Computed values

| Compound | Space group | Case | Functional | Remark | top zone-centre optical mode [cm-1] | experiment |
|---|---|---|---|---|---|---|
| TiSiO<sub>4</sub> (titanium orthosilicate) | Cmmm, #65 | - | PBE | without LO-TO splitting | 826 | - |
| smithsonite (zinc carbonate) | - | at 5 GPa | MACE-MPA-0 (machine-learned potential) | without LO-TO splitting | 1394 | ZnCO3 (R-3c) at ambient pressure: highest zone-centre phonon 1408 cm⁻¹ (powder, Raman) |
| PbSnSeTe | R3m, #160 | (0001)-plane biaxial strain: -2.4% | PBEsol | without LO-TO splitting | 126 | - |
| Ga<sub>2</sub>AlN<sub>3</sub> | P3m1, #156 | (0001)-plane biaxial strain: +1.5% | MACE-MPA-0+D3(BJ) (machine-learned potential) | without LO-TO splitting | 743 | - |
| Si<sub>2</sub>N<sub>2</sub>O (disilicon dinitride oxide) | Cmc2<sub>1</sub>, #36 | under uniaxial strain of +2% in the [010] direction | PBE | without LO-TO splitting | 1045 | - |
| Ca<sub>4</sub>PdO<sub>6</sub> | R-3c, #167 | - | PBE | without LO-TO splitting | 563 | - |
| zinc-blende MgSe | F-43m | - | PBE+D3(BJ) | without LO-TO splitting | 279 | - |
| Ti<sub>2</sub>Rh<sub>5</sub>Ni<sub>2</sub>Al<sub>5</sub> | P4mm, #99 | - | SevenNet-l3i5 (machine-learned potential) | without LO-TO splitting | 365 | - |